- In$_{2}$GaAs$_{3}$ [I$\bar{4}$m2], (001) in-plane biaxial strain of +2.4%: PBE+D4 (remark: without LO-TO splitting) maximum zone-center phonon frequency (no LO-TO splitting) 246 cm-1
- BaSrZr$_{2}$O$_{6}$ [Amm2]: GGA-PBE (remark: without LO-TO splitting) maximum zone-center phonon frequency (no LO-TO splitting) 728 cm-1
- 3C-SiC [F-43m]: MACE-MPA-0 (machine-learned potential) (remark: without LO-TO splitting) maximum zone-center phonon frequency (no LO-TO splitting) 745 cm-1; vs experiment: highest zone-centre phonon 797.5 cm⁻¹ (3C (zinc blende), 292 K, FTIR reflectance)
- ordered In$_{0.5}$Al$_{0.5}$Sb [P$\bar{4}$m2], P = 4 GPa: LDA (remark: without LO-TO splitting) maximum zone-center phonon frequency (no LO-TO splitting) 338 cm-1
- TiNF [F$\bar{4}$3m], fixed HfNF cell: PET-MAD-S 1.6+D3(BJ) (machine-learned potential) (remark: without LO-TO splitting) maximum zone-center phonon frequency (no LO-TO splitting) 447 cm-1
- LiY$_{3}$Pd$_{2}$Mg$_{2}$ [R$\bar{3}$m]: PET-OMat-S (machine-learned potential) (remark: without LO-TO splitting) maximum zone-center phonon frequency (no LO-TO splitting) 368 cm-1
- EuNiPdAl$_{9}$ [P$\bar{6}$m2]: SevenNet-l3i5 (machine-learned potential) (remark: without LO-TO splitting) maximum zone-center phonon frequency (no LO-TO splitting) 462 cm-1
- KAl$_{2}$Ga [F$\bar{4}$3m]: GGA-PBEsol (remark: without LO-TO splitting) maximum zone-center phonon frequency (no LO-TO splitting) 232 cm-1
- LiNbO$_{3}$ [R3m]: GGA-PBEsol (remark: without LO-TO splitting) maximum zone-center phonon frequency (no LO-TO splitting) 697 cm-1; vs experiment: LiNbO3 (R-3): highest zone-centre phonon 738 cm⁻¹ (powder, Raman scattering)
- spinel CdGa$_{2}$O$_{4}$ [Fd$\bar{3}$m]: GGA-PBEsol (remark: without LO-TO splitting) maximum zone-center phonon frequency (no LO-TO splitting) 693 cm-1
- BP, sheet: RPBE (remark: without LO-TO splitting) maximum zone-center phonon frequency (no LO-TO splitting) 944 cm-1
- ordered Ge$_{0.125}$Si$_{0.875}$ [Pmm2]: GGA-PBEsol (remark: without LO-TO splitting) maximum zone-center phonon frequency (no LO-TO splitting) 501 cm-1
- Cd$_{3}$S$_{2}$Te [P3m1]: Stillinger-Weber (force field) (remark: without LO-TO splitting) maximum zone-center phonon frequency (no LO-TO splitting) 362 cm-1
- alpha-YbH$_{2}$, +1% axial strain in the [100] direction: GGA-PBEsol (remark: without LO-TO splitting) maximum zone-center phonon frequency (no LO-TO splitting) 1231 cm-1
- ordered CdS$_{0.5}$Se$_{0.5}$ [P6$_{3}$mc]: Stillinger-Weber (force field) (remark: without LO-TO splitting) maximum zone-center phonon frequency (no LO-TO splitting) 363 cm-1
- Zn4SSeTe2 [P3m1]: Stillinger-Weber (force field) (remark: without LO-TO splitting) maximum zone-center phonon frequency (no LO-TO splitting) 414 cm-1